F replacing S (F_S) (next to 6 Pb) in Pb2SnS2Te (P3m1, trigonal) (1 in 8) was studied in PBE, where its lattice constant a equals 4.325 Å, its lattice constant c equals 10.56 Å, its mean distance from the doped site to its 6 nearest neighbours equals 3.016 Å and its change in volume per atom equals -2.021 %. P replacing Se (P_Se) in a sheet of TaSe2 (1 in 24) was studied in r2SCAN (remark: doubtful: it includes the strain energy of another functional's geometry), where its substitution energy equals 1.4 eV. Within LDA, the (110) face of B19 Mg0.5Cd0.5 (4.1 Å film) is found to have a work function of 3.7 eV. A neutral Sn vacancy defect (Vac_Sn) in KSnP (P63mc, hexagonal) (24-atom cell) was studied in rSCAN (remark: doubtful: the moment doesn't fit the electron count, so bands are partly filled on this k-mesh), where its net spin moment of the cell equals 1.051 μB and its largest spin moment on one atom equals 0.126 μB. Within PBEsol, the (010) surface of RbAlO2 (Pna21) (11.9 Å film) is found to have an ionization energy of 4.4 eV. ordered TlGaSe0.25S0.25Te1.5 (Amm2, orthorhombic) was studied in LDA, where its calculated band gap equals 0.4 eV. Neutral H at an interstitial site (H_i) in tetragonal SnO (under -0.75% of biaxial strain in the (001) plane, 32-atom cell, O-rich) was studied in PBE+D3(BJ), where its defect formation energy equals 1.2 eV. Within PBEsol+D3(BJ), O replacing N (O_N) (site 1 of 4) in ordered Ga0.25Al0.75N (Pm, monoclinic) (1 in 16) (remark: doubtful: it includes the strain energy of another functional's geometry) is found to have a substitution energy of 0.0 eV. Within optB88-vdW, the (11-20) face of NiFe (P-6m2, hexagonal) (8.6 Å film) (remark: doubtful: it includes the strain energy of another functional's geometry) is found to have a surface energy of 2.7 J/m2. The (001) face of MgAl (Fd-3m, cubic) (8.5 Å film) was studied in LDA (remark: doubtful), where its density of states within about 0.2 eV of the Fermi level equals 0.589 states/eV per atom. Within PBEsol+SOC, the (110) face of Ir (16.3 Å film) (remark: doubtful: it includes the strain energy of another functional's geometry) is found to have a surface energy of 3.1 J/m2. The (100) surface of Ag2NiSn (P4/nmm) (4.2 Å film) was studied in PBE (remark: doubtful), where its density of states within about 0.2 eV of the Fermi level equals 0.713 states/eV per atom. A neutral O vacancy defect (Vac_O) (site 1 of 3) in ordered Hf0.75Ti0.25O2 (C222, orthorhombic) (36-atom cell, from the pure elements) was studied in WC (remark: doubtful: it includes the strain energy of another functional's geometry), where its defect formation energy equals 6.5 eV. Within PBE+D3(BJ), a two-dimensional crystal of InSb (P4/nmm, tetragonal) (1 layer) (remark: doubtful) is found to have a work function of 4.5 eV. In experiments on InSb (zincblende, F-43m), the work function is 4.8 eV (300 K). RbCuTe (P4/nmm, tetragonal) was studied in PBEsol (remark: doubtful: it includes the strain energy of another functional's geometry), where its energy of formation equals -0.5 eV/atom. Within LDA, a neutral Si vacancy defect (Vac_Si) (site 1 of 4) in MoSi4C5 (P3m1, trigonal) (40-atom cell) (remark: doubtful: the average over energy may be far from the value at the Fermi level itself, and can even change the other way) is found to have a density of states within about 0.4 eV of the Fermi level of 0.212 states/eV per atom. A (100) thin film of ordered Mg0.75Zn0.25O (about 8 Å thick, with Sn for the outermost Mg) was studied in HSE06@PBE, where its calculated band gap equals 2.1 eV. Within PET-OMat-S (machine-learned potential), a neutral P vacancy defect (Vac_P) (next to 2 Ga and 2 In) in ordered In0.5Ga0.25Al0.25P (Pmm2, orthorhombic) (32-atom cell, from the pure elements) is found to have a defect formation energy of 2.3 eV. ordered Sn0.5Ge0.5Se0.25Te0.75 (Cm, monoclinic) was studied in PET-OMat-S (machine-learned potential) (remark: without LO-TO splitting), where its top optical phonon equals 160 cm-1. The (001) face of scheelite LuVO4 (8.2 Å film) was studied in PBEsol, where its electron affinity equals 4.9 eV. AgInTe2 (R3m, rhombohedral) was studied in PBE, where its energy of formation equals -0.2 eV/atom. When AgInTe2 (I-42d) is measured, the formation enthalpy is -115 kJ/mol (at 298 K, by electromotive force measurements). Within WC, a sheet of TaSnSe4 (remark: doubtful) is found to have a work function of 5.3 eV. A neutral Cl-on-P antisite in Zr2Ge2PCl (P4mm) (24-atom cell, from the pure elements) was studied in PBE, where its defect formation energy equals -0.1 eV. Within rev-vdW-DF2, a two-dimensional crystal of ordered W0.5Mo0.5Te2 (Pmma, orthorhombic) (3 layers) is found to have an ionization energy of 4.8 eV. Within PBEsol, the (11-20) face of Mg2ZnO3 (P-3m1, trigonal) (7.5 Å film) is found to have a mean distance to the nearest neighbour of 2.036 Å, a distance between the film's outermost nuclei of 5.911 Å and a shortest distance between two atoms of 1.985 Å. Within PW91, the (010) face of MgHf2O5 (Cmcm, orthorhombic) (10.4 Å film) is found to have an ionization energy of 7.3 eV. The (11-20) face of In2GaAs2Sb (P3m1, trigonal) (4.4 Å film) was studied in PBE, where its ionization energy equals 5.1 eV. Within PBEsol, Se substituting for Cl in a sheet of AlCl3 (under +1% of biaxial strain in its plane, 16.7% Se) (remark: doubtful) is found to have an electron affinity of 6.3 eV. A neutral As interstitial (As_i) in ordered Ga0.4Al0.6As0.6Sb0.4 (P1, triclinic) (30-atom cell, from the pure elements) was studied in PBEsol, where its defect formation energy equals 2.2 eV. Within r2SCAN+SOC, the (11-20) face of Al2CTe (R3m, rhombohedral) (9.1 Å film) (remark: doubtful: it includes the strain energy of another functional's geometry) is found to have a surface energy of 0.4 J/m2. The (110) surface of IrNiGeSi (Pmm2) (4.5 Å film) was studied in r2SCAN+rVV10, where its density of states within about 0.2 eV of the Fermi level equals 0.584 states/eV per atom. Within PBEsol, a neutral Li vacancy defect (Vac_Li) (next to 4 Li and 4 Rh) in Li2RhGa (F-43m, cubic) (32-atom cell) is found to have a density of states within about 0.4 eV of the Fermi level of 0.329 states/eV per atom.